Calculated properties

crystal; symmetry; system; experiment; method; remark; result
C14H4Te12; P-1; under 3 GPa; -; HSE06+D3(BJ); doubtful; calculated smallest direct gap 0.674 eV
Lu2SnSe; R-3m; -; -; DFT-HSE06; -; elastic Debye temperature 217.4 K
Nb5Ir7; Pmm2; uniaxial strain ε = -2.4% along [010]; -; CHGNet 0.3.0 (machine-learned potential); doubtful: it relaxed to a cell whose proportions differ from the given one's by over 8%; "energy relative to the unstrained cell 2.155 meV/atom; uniaxial stress, positive in tension -1.426 GPa"
NbMn2Fe; P4/mmm; -; -; rVV10; -; "elastic constant C12 162.0 GPa; elastic constant C13 154.5 GPa; elastic constant C33 333.7 GPa; elastic constant C44 72.06 GPa; largest spin moment on one atom 2.094 μB; magnetocrystalline anisotropy (positive for an easy axis) -0.105 meV/atom"
ordered Mg0.8Zn0.2S; R3m; [11-20] axis strained by +1.5%, remaining dimensions unchanged; -; DFT-PBEsol; -; calculated smallest direct gap 2.536 eV
HfTiPd2Ni2Al2; Pmn21; +2% biaxial strain parallel to (001); -; vdW-DF2; -; density of states within about 0.4 eV of the Fermi level 0.708 states/eV per atom
GaS; R-3m; +1.2% uniaxial strain along [11-20]; unstrained GaS (P63/mmc): volume 21.57 Å³/atom (diffraction); DFT (LDA); -; volume 21.0 Å³ per atom
Mg3Zn2CdS3Se3; Cm; -; -; DFT-HSE06; -; volume 23.8 Å³ per atom
NaBaHgBi; F-43m; -; -; DFT-PBEsol; -; "Poisson's ratio (Hill average) 0.318; longitudinal speed of sound in a polycrystal 2.422 km/s; transverse speed of sound in a polycrystal 1.250 km/s; elastic Debye temperature 130.9 K"
Ba2BiSbO6; R-3; -; -; GW (G₀W₀@HSE06); -; "onset of strong absorption (10 per μm) 4.533 eV; reflectance at 589 nm 13.07 %; refractive index at 589 nm 2.132; extinction coefficient at 589 nm 0.000; refractive index at 193 nm 2.420; extinction coefficient at 193 nm 1.065"
NbMo3S7Se; P3m1; -; -; rVV10; -; volume 19.2 Å³ per atom
cubic perovskite TlNiF3; -; -; -; r2SCAN+rVV10; not the ground state; largest spin moment on one atom 1.790 μB